{"compound": "Rh2NiO4", "space_group": "Fd-3m, No. 227", "method": "r2SCAN+U", "calculated density [g/cm3]": 7.06, "formation energy with respect to competing phases [meV atom⁻¹]": 50}
{"compound": "Pd2Ni13", "space_group": "P-1, No. 2", "system": "(010) surface", "method": "r2SCAN meta-GGA", "E_vac − EF [eV]": 4.5}
{"compound": "Ba4Mn4CrO28P7", "space_group": "P1, No. 1", "method": "r2SCAN+U", "remark": "the magnetic order is undecided", "net spin moment [Bohr magnetons per atom]": 0.0}
{"compound": "Zr2Sc2KC3Cl2", "space_group": "R-3m, No. 166", "method": "r2SCAN+rVV10", "shear modulus μ [GPa]": 71, "Young modulus [GPa]": 174}
{"compound": "Sn8Ga7Ti20", "space_group": "C2/m, No. 12", "method": "r2SCAN meta-GGA", "remark": "the magnetic order is undecided", "net spin moment [Bohr magnetons per atom]": 0.2}
{"compound": "Bi2LaO4I", "space_group": "P4/mmm, No. 123", "method": "r2SCAN+rVV10", "net spin moment [Bohr magnetons per atom]": 0.0}
{"compound": "Bi2Hf24Zr11Ge11O96", "space_group": "Imm2", "method": "r2SCAN meta-GGA", "volume per atom [Å3/atom]": 11}
{"compound": "AgYS2", "space_group": "R-3m, No. 166", "system": "(0001) surface", "method": "r2SCAN meta-GGA", "E_vac − E_VBM [eV]": 5.3}
{"compound": "SnKP", "space_group": "R3m, No. 160", "method": "an optimally tuned hybrid (PBE-based, with a spin-orbit correction)", "theoretical optimally tuned hybrid-functional separation between the lowest direct gap and the fundamental gap [eV]": 0.39}
{"compound": "ziesite (V2Cu2O7)", "method": "r2SCAN+U+rVV10", "incompressibility [GPa]": 84, "experiment": "bulk modulus 53.9 GPa (single crystal, single-crystal X-ray diffraction in helium)"}
{"compound": "Fe2YO5", "space_group": "P2_1/c, No. 14", "method": "r2SCAN+U", "incompressibility [GPa]": 167}
{"compound": "Hf5O2", "space_group": "C2/c, No. 15", "method": "r2SCAN meta-GGA", "incompressibility [GPa]": 168}
{"compound": "Al11ZnTi4", "space_group": "P4mm, No. 99", "method": "r2SCAN meta-GGA", "incompressibility [GPa]": 115}
{"compound": "TaNb2Ga2C2", "space_group": "P-3m1", "method": "r2SCAN meta-GGA", "shear modulus μ [GPa]": 98, "Young modulus [GPa]": 250}
{"compound": "Mo2TaRuSc17O36", "space_group": "P1, No. 1", "method": "r2SCAN meta-GGA", "formation energy from the elements [eV atom⁻¹]": -3.4}
{"compound": "ReNbO6", "space_group": "P-1, No. 2", "system": "element: Re", "method": "PBEsol+U+V", "mean U_LR [eV]": 4.18, "average metal–ligand intersite Hubbard V from linear response [eV]": 0.93, "d-orbital contribution to the valence band maximum from PBEsol+U+V [%]": 1}
{"compound": "Cu8NiGe3", "space_group": "P6_3, No. 173", "method": "r2SCAN meta-GGA", "calculated density [g/cm3]": 8.49, "formation energy with respect to competing phases [meV atom⁻¹]": 64, "atomisation energy per atom [eV atom⁻¹]": 3.93, "Fermi-level density of states [per eV per atom]": 0.32}
{"compound": "La2IrTa3O12", "space_group": "P21", "system": "(001) surface", "method": "r2SCAN meta-GGA", "E_vac − E_VBM [eV]": 4.2}
{"compound": "Pd2PtAs6", "space_group": "P21/c", "method": "r2SCAN+rVV10", "volume per atom [Å3/atom]": 18}
{"compound": "Pd4Zr3P3", "space_group": "Pnma, No. 62", "system": "(102) surface", "method": "r2SCAN meta-GGA", "E_vac − EF [eV]": 4.1}
{"compound": "Nb5Se4", "space_group": "I4/m, No. 87", "method": "r2SCAN+rVV10", "incompressibility [GPa]": 128}
{"compound": "GaBe2CuSe4", "space_group": "I-4, No. 82", "method": "r2SCAN meta-GGA", "electronic dielectric permittivity εel (r2SCAN meta-GGA)": 6.89}
{"compound": "SrSiO4H2", "space_group": "P2_12_12_1, No. 19", "method": "HSE06 hybrid DFT", "theoretical E_gap [eV]": 7.0}
{"compound": "Rh8KSb5", "space_group": "P4/mmm, No. 123", "method": "r2SCAN meta-GGA", "calculated density [g/cm3]": 8.65, "formation energy with respect to competing phases [meV atom⁻¹]": 19, "atomisation energy per atom [eV atom⁻¹]": 4.50, "Fermi-level density of states [per eV per atom]": 0.39}
{"compound": "MgAgSeI", "space_group": "Pca2_1, No. 29", "method": "r2SCAN+rVV10", "volume per atom [Å3/atom]": 30}
{"compound": "MnPaGe", "space_group": "Pnma, No. 62", "method": "r2SCAN meta-GGA", "remark": "the magnetic order is undecided", "highest magnetic moment on any atom [μ_B]": 3.24, "saturation magnetisation μ_0M_s [T]": 0.41, "absolute value of the spin polarization at EF [%]": 94, "energy gain of the FM state over the most stable alternative spin configuration [meV per magnetic atom]": 3.7}
{"compound": "GaBa2As2F", "space_group": "Ibam, No. 72", "method": "HSE06+D3", "formation energy from the elements [eV atom⁻¹]": -1.8}
{"compound": "ScVGe", "space_group": "P4/nmm", "method": "r2SCAN meta-GGA", "formation energy from the elements [eV atom⁻¹]": -0.7}
{"compound": "CdRbCl3", "space_group": "Pnma, No. 62", "system": "(011) surface", "method": "r2SCAN+rVV10", "surface formation energy [J m⁻²]": 0.4}
{"compound": "Ag9Pt6F2", "space_group": "P-31m, No. 162", "method": "r2SCAN meta-GGA", "formation energy from the elements [eV atom⁻¹]": -0.3}
{"compound": "Dy9Nd6H4O15F11", "space_group": "Cm, No. 8", "method": "r2SCAN meta-GGA", "formation energy from the elements [eV atom⁻¹]": -3.7}
{"compound": "Y4Rh3Pd9", "space_group": "Pm-3m", "system": "interstitial B", "method": "r2SCAN meta-GGA", "B–host binding energy for a single guest atom [eV]": 3.23, "volume change on inserting one B atom [Å3]": 4.5, "total magnetic moment of the cell with one extra B atom relative to the pristine cell [μ_B]": 3.85}